| Crystal | Space group | Case | Method | Remark | Result | expt. |
|---|---|---|---|---|---|---|
| monoclinic Ge2SiC | Pm, monoclinic | neutral vacant Ge site (site 2 of 6), simulation box of 24 atoms | r2SCAN | - | electronic DOS in a window of about ±0.4 eV centered on the Fermi energy 0.136 states/eV per atom | - |
| PtNi2B | Cmcm | - | r2SCAN+rVV10 | - | electronic DOS in a window of about ±0.4 eV centered on the Fermi energy 0.662 states/eV per atom | - |
| orthorhombic YIrGa | Pnma, orthorhombic | Sc dopant on an Y site, 1 out of 8 | r2SCAN+SOC | - | electronic DOS in a window of about ±0.4 eV centered on the Fermi energy 0.545 states/eV per atom | - |
| trigonal Sc2Ru3Sn | P-3m1, trigonal | Ag dopant on a Ru site (next to 6 Sc and 2 Sn), 1 out of 18 | PBEsol | - | electronic DOS in a window of about ±0.4 eV centered on the Fermi energy 0.682 states/eV per atom | - |
| tetragonal La2Ag4AlCdIn2 | P4mm, tetragonal | - | vdW-DF3-opt1 | - | electronic DOS in a window of about ±0.4 eV centered on the Fermi energy 0.666 states/eV per atom | - |
| monoclinic ScHfTe4 | P2/m, monoclinic | - | HSE06+D3(BJ) | - | electronic DOS in a window of about ±0.4 eV centered on the Fermi energy 0.292 states/eV per atom | - |
| tetragonal AgAu2InSb2 | P-4m2, tetragonal | Li dopant on an Ag site, 1 out of 4 | HSE06 | - | electronic DOS in a window of about ±0.4 eV centered on the Fermi energy 0.284 states/eV per atom | - |
| tetragonal MnPt5P | P4/mmm, tetragonal | Co dopant on a Pt site (11-fold site), 1 out of 20 | PBEsol | - | electronic DOS in a window of about ±0.4 eV centered on the Fermi energy 0.546 states/eV per atom; electron spin polarization in an energy window around EF 26.16 %; total magnetization of the cell 18.13 μ_B; highest spin magnetic moment among all atomic sites 3.926 μ_B | - |
| monoclinic Ag15HgAl8 | C2/m, monoclinic | - | r2SCAN | - | electronic DOS in a window of about ±0.4 eV centered on the Fermi energy 0.242 states/eV per atom | - |
| β-Mn-type Mo3Al2C | - | Mn dopant on a Mo site, 1 out of 12 | r2SCAN | - | electronic DOS in a window of about ±0.4 eV centered on the Fermi energy 0.553 states/eV per atom; electron spin polarization in an energy window around EF 4.15 %; total magnetization of the cell 3.515 μ_B; highest spin magnetic moment among all atomic sites 3.044 μ_B | - |
| trigonal ordered Sn0.6Ge0.4Se2 | P-3m1, trigonal | Ga dopant on a Sn site (site 2 of 2), 1 out of 9 | HSEsol | - | electronic DOS in a window of about ±0.4 eV centered on the Fermi energy 0.269 states/eV per atom | - |
| Heusler MnCo2Si | - | Ir dopant on a Mn site, 1 out of 8 | PBEsol | doubtful: the average over energy may be far from the value at the Fermi level itself, and can even change the other way | electronic DOS in a window of about ±0.4 eV centered on the Fermi energy 0.499 states/eV per atom; electron spin polarization in an energy window around EF 23.36 % | - |
| orthorhombic AuIn3SnSb | Pmm2, orthorhombic | - | PBEsol | - | electronic DOS in a window of about ±0.4 eV centered on the Fermi energy 0.501 states/eV per atom | - |
| ZrZnInAl | Pmmm | - | HSE12s | - | electronic DOS in a window of about ±0.4 eV centered on the Fermi energy 0.237 states/eV per atom | - |
| orthorhombic SrCuO2 | - | Si dopant on a Cu site, 1 out of 8 | HSE06 | - | electronic DOS in a window of about ±0.4 eV centered on the Fermi energy 0.149 states/eV per atom | - |
| Pt3TaTeSe7 | - | 2D form | r2SCAN+SOC | - | electronic DOS in a window of about ±0.4 eV centered on the Fermi energy 0.411 states/eV per atom | - |
| cubic NiBi2 | Pa-3, cubic | (110) slab, 4.6 Å thin film | PBEsol | doubtful: the average over energy may be far from the value at the Fermi level itself, and can even change the other way | electronic DOS in a window of about ±0.4 eV centered on the Fermi energy 0.565 states/eV per atom | - |
| cubic Sc4Si3 | I-43d, cubic | As dopant on a Si site, 1 out of 12 | r2SCAN | - | electronic DOS in a window of about ±0.4 eV centered on the Fermi energy 0.559 states/eV per atom | - |
| rhombohedral Cu4BiP10 | R3m, rhombohedral | neutral Bi-on-Cu antisite (3-fold site), simulation box of 30 atoms | PBEsol | - | electronic DOS in a window of about ±0.4 eV centered on the Fermi energy 0.235 states/eV per atom | - |
| rock-salt zirconium mononitride | Fm-3m, cubic | - | SCAN | - | electronic DOS in a window of about ±0.4 eV centered on the Fermi energy 0.320 states/eV per atom | - |
| monoclinic Hf7TiC6N2 | Cm, monoclinic | - | HSE06 | - | electronic DOS in a window of about ±0.4 eV centered on the Fermi energy 0.118 states/eV per atom | - |
| tetragonal Ti2Rh | I4/mmm, tetragonal | - | HSE06 | - | electronic DOS in a window of about ±0.4 eV centered on the Fermi energy 0.355 states/eV per atom | - |
| tetragonal V5RuGa2 | P-4m2, tetragonal | Nb dopant on a vanadium site (site 1 of 2), 1 out of 20 | LDA | - | electronic DOS in a window of about ±0.4 eV centered on the Fermi energy 1.063 states/eV per atom | - |
| tetragonal Nb2MoRu4Ag | P4/mmm, tetragonal | - | rev-vdW-DF2 | - | electronic DOS in a window of about ±0.4 eV centered on the Fermi energy 0.768 states/eV per atom | - |
| orthorhombic Sc3Ge4 | Cmcm, orthorhombic | - | PBEsol | - | electronic DOS in a window of about ±0.4 eV centered on the Fermi energy 0.367 states/eV per atom | - |
| trigonal Y3Sb2Se | P-3m1, trigonal | P dopant on a Se site, 1 out of 4 | PBEsol | - | electronic DOS in a window of about ±0.4 eV centered on the Fermi energy 0.271 states/eV per atom | - |
| tetragonal Sr2Pd4PSb3 | P-4m2, tetragonal | Bi dopant on a Sb site (4-fold site), 1 out of 12 | PBEsol | - | electronic DOS in a window of about ±0.4 eV centered on the Fermi energy 0.474 states/eV per atom | - |
| cubic ZnCuCr4Se8 | F-43m, cubic | - | r2SCAN | - | electronic DOS in a window of about ±0.4 eV centered on the Fermi energy 0.267 states/eV per atom; electron spin polarization in an energy window around EF 60.53 %; highest spin magnetic moment among all atomic sites 3.068 μ_B | Cu0.5Zn0.5Cr2Se4 (alloy, Fd-3m): ordered moment = 2.49 μB (for Cr, low-temperature neutron diffraction) |
| hexagonal BaAu2Sn | P63/mmc, hexagonal | Cu dopant on an Au site, 6.25% Cu doping | r2SCAN | - | electronic DOS in a window of about ±0.4 eV centered on the Fermi energy 0.439 states/eV per atom | - |
| Ca3Au8Sn3 | P-1 | neutral Ca vacancy (next to 11 Au and 5 Sn), 28-atom cell | PBEsol | - | electronic DOS in a window of about ±0.4 eV centered on the Fermi energy 0.394 states/eV per atom | - |
| monoclinic Hf16Zr4C15N | Cm, monoclinic | - | PBEsol | - | electronic DOS in a window of about ±0.4 eV centered on the Fermi energy 0.290 states/eV per atom | - |
| monoclinic In3AsSb2 | Cm, monoclinic | neutral In-on-As antisite (5-fold site), simulation box of 24 atoms | vdW-DF2 | - | electronic DOS in a window of about ±0.4 eV centered on the Fermi energy 0.387 states/eV per atom | - |